Calculated properties

When monoclinic Pb5S2I6 (C2/m, monoclinic) is calculated with r²SCAN+D3, the formation energy is -0.7 eV atom⁻¹.

Experiment gives K2Se (Fm-3m) a formation enthalpy of -373 kJ/mol (CaF2 structure (C1), 298 K). We ran r2SCAN on antifluorite K2Se (Fm-3m) and found that its formation energy is -1.3 eV atom⁻¹.

In experiments on CrS (C2/c), the formation enthalpy is -155.6 kJ/mol, or -0.8063 eV/atom (monoclinic, 298 K). When monoclinic CrS is calculated with BEEF-vdW, the formation energy is -0.6 eV atom⁻¹.

Measurements on SrC2 (I4/mmm) find a formation enthalpy of -75 kJ/mol (tetragonal, 298.15 K). When tetragonal SrC2 (I4/mmm) is calculated with r2SCAN, the formation energy is -0.1 eV atom⁻¹.

We ran r²SCAN+D4 on 1T-CrTe2 (P-3m1, trigonal) and found that its formation energy is -0.4 eV atom⁻¹.

We ran PBEsol on orthorhombic Ta2NiS5 (Cmcm, orthorhombic) and found that its formation energy is -1.0 eV atom⁻¹.

In experiments on KSb (P21/c), the formation enthalpy is -83 kJ/mol (298 K, thermochemical tables). We ran PBEsol on monoclinic KSb (P21/c, monoclinic) and found that its formation energy is -0.4 eV atom⁻¹.

Experiment gives FeI2 (P-3m1) a formation enthalpy of -24.2 kcal/mol (298 K). When 1T-FeI2 is calculated with HSEsol, the formation energy is -0.6 eV atom⁻¹.

Measurements on EuO (Fm-3m) find a formation enthalpy of -592 kJ/mol (298 K). We ran RPBE on rock-salt EuO and found that its formation energy is -2.6 eV atom⁻¹.

We ran r²SCAN0 on Ba2ZnSi2O7 (C2/c) and found that its formation energy is -3.1 eV atom⁻¹.

We ran PBEsol on defect chalcopyrite ZnGa2Se4 (I-4, tetragonal) and found that its formation energy is -0.6 eV atom⁻¹.

As measured, SrB4O7 (Pmn21) has a formation enthalpy of -3332.6 kJ/mol (orthorhombic, 298 K). When orthorhombic SrB4O7 (Pmn21, orthorhombic) is calculated with vdW-DF3-opt2, the formation energy is -2.8 eV atom⁻¹.

We ran r²SCANh on Pb4(BO3)2(SO4) (P21/c) and found that its formation energy is -1.8 eV atom⁻¹.

When Co2MnSi (Fm-3m) is measured, the formation enthalpy is -169 kJ/mol (at 298 K, by direct synthesis calorimetry). We ran r2SCAN on Heusler Co2MnSi and found that its formation energy is -0.5 eV atom⁻¹.

As measured, HgF (I4/mmm) has a formation enthalpy of -485 kJ/mol for Hg2F2 (298 K). When HgF (I4/mmm) is calculated with r²SCAN+rVV10, corrected for spin-orbit coupling, the formation energy is -1.4 eV atom⁻¹.

When trippkeite (CuAs2O4) is calculated with revPBE (remark: it relaxed far from the starting structure), the formation energy is -0.9 eV atom⁻¹.